{"compound": "Y2MgAl", "space_group": "P4/mmm", "method": "DFT-HSE06", "remark": "without LO-TO splitting", "top zone-centre optical mode [1/cm]": 236}
{"compound": "AsSBr", "space_group": "P-1", "method": "PET-OMat-S+D3(BJ) (machine-learned potential)", "remark": "without LO-TO splitting", "top zone-centre optical mode [1/cm]": 335}
{"compound": "Nb3TiCN2", "space_group": "Imm2", "method": "PET-MAD-S 1.6 (machine-learned potential)", "remark": "without LO-TO splitting", "top zone-centre optical mode [1/cm]": 600}
{"compound": "SnSi4C5", "space_group": "I-4m2", "method": "DFT-PBEsol", "remark": "without LO-TO splitting", "top zone-centre optical mode [1/cm]": 874}
{"compound": "Pt2CuGa", "space_group": "Pmmm", "method": "DFT-PBEsol", "remark": "without LO-TO splitting", "top zone-centre optical mode [1/cm]": 216}
{"compound": "CaMgLa2", "space_group": "Pmm2", "method": "DFT-PBEsol", "remark": "without LO-TO splitting", "top zone-centre optical mode [1/cm]": 187}
{"compound": "CaClI", "space_group": "C2/m", "system": "-3% [001] uniaxial strain", "method": "r2SCAN+D3(BJ)", "remark": "without LO-TO splitting", "top zone-centre optical mode [1/cm]": 250}
{"compound": "BaSrTe2", "space_group": "P4/mmm", "method": "DFT-r2SCAN", "remark": "without LO-TO splitting", "top zone-centre optical mode [1/cm]": 118}
{"compound": "MgH4O2Cl2", "space_group": "C2/m", "method": "DFT-r2SCAN", "remark": "without LO-TO splitting", "top zone-centre optical mode [1/cm]": 3615}
{"compound": "LiS8", "space_group": "P-1", "system": "4.5 GPa", "method": "rVV10", "remark": "without LO-TO splitting", "top zone-centre optical mode [1/cm]": 682}
{"compound": "HfZr4", "space_group": "Immm", "system": "ε_biax = +2% in the (010) plane, all other strains zero", "method": "DFT-PBEsol", "remark": "without LO-TO splitting", "top zone-centre optical mode [1/cm]": 160}
{"compound": "α-nitrogen", "space_group": "Pa-3", "system": "1.5 GPa", "method": "r2SCAN+D3(BJ)", "remark": "without LO-TO splitting", "top zone-centre optical mode [1/cm]": 2423, "observed": "N2 (Pa-3) at ambient pressure: highest zone-centre phonon 2328 cm⁻¹ (Raman)"}
{"compound": "SrCu2", "space_group": "P6/mmm", "method": "DFT (LDA)", "remark": "without LO-TO splitting", "top zone-centre optical mode [1/cm]": 197}
{"compound": "Ag2VPO6", "space_group": "C2/m", "system": "+2% biaxial strain in the (010) plane, other dimensions held", "method": "DFT-PBEsol", "remark": "without LO-TO splitting", "top zone-centre optical mode [1/cm]": 1017}
{"compound": "Y2H2SeS3", "space_group": "Pm", "system": "-1.5% uniaxial strain along [010]", "method": "PET-OMat-S+D3(BJ) (machine-learned potential)", "remark": "without LO-TO splitting", "top zone-centre optical mode [1/cm]": 2565}
{"compound": "WSnO4", "space_group": "Pnna", "system": "(100) in-plane biaxial strain of +2.25%", "method": "DFT-r2SCAN", "remark": "without LO-TO splitting", "top zone-centre optical mode [1/cm]": 970, "observed": "unstrained WSnO4 (Pnna): highest zone-centre phonon 778 cm⁻¹ (powder, micro-Raman spectroscopy)"}